V5Cr3 (P4/mmm), +2% uniaxial strain along [110] | PET-OMat-S (machine-learned potential) | E(ε) − E(0): 0.743 meV atom⁻¹ | uniaxial stress (tension positive): 1.023 GPa
orthorhombic VIr₂Co (Pmmn, no. 59) | GGA-PBEsol | volume: 12.7 Å3/atom
HfSnS4 (C2/m), -3% biaxial strain in the (100) plane | r2SCAN+D3(BJ) | E(ε) − E(0): 22.57 meV atom⁻¹ | half-trace of the in-plane stress tensor (compression negative): -5.445 GPa
VCu3 (Pm-3m), on the lattice of VIr3 | r²SCAN | magnetic moment: 0.88 μB/atom
orthorhombic Nb₂WReTe₈ (Pmm2, no. 25) | r2SCAN+rVV10 | ΔH_f: -0.25 eV atom⁻¹
tetragonal WAu₄ (I4/mmm, no. 139) | PBEsol+SOC | volume: 16.5 Å3/atom
Sn2InN (R3m) | HSE06 | DOS near E_F (about ±0.2 eV): 0.313 states/eV per atom | average Fermi velocity: 9.537 10⁵ m/s
ZrTe2 (Pa-3) | rev-vdW-DF2 | ΔH_f: -0.61 eV atom⁻¹ [measured: ZrTe2 (P-3m1): formation enthalpy = -294.1 kJ/mol (powder, 298.15 K, fluorine combustion calorimetry)]
tetragonal Y₂InGa₂N₅ (I4mm, no. 107) | GGA-PBEsol | calculated direct gap E_g,dir: 0.419 eV
monoclinic Mg₆Te₅Se (C2/m, no. 12), under uniaxial strain of -3.6% in the [010] direction | TASK | calculated bandgap energy: 2.04 eV
CaO6Cl2 (C2/c) | r2SCAN+rVV10 | calculated direct gap E_g,dir: 5.365 eV
orthorhombic lithium tantalate (LiTaO₃) (Cmmm, no. 65) | EV93 | electron band mass: 0.54 m₀
Al3B2P5 (I-4m2), on the lattice of Al3B2As5 | SCAN | electron band mass: 0.38 m₀
Zr2GeSiO8 (I-4) | rigid-ion Morse (force field) | volume: 10.2 Å3/atom
monoclinic PtFePdNi (P2/m, no. 10) | TM | calculated bandgap energy: 0.00 eV
VWO4 (Pmc21), on the lattice of TiVO4 | r²SCAN | average nearest-neighbour interatomic distance: 1.913 Å | average nearest-neighbor distance at the 6-coordinate W site: 1.980 Å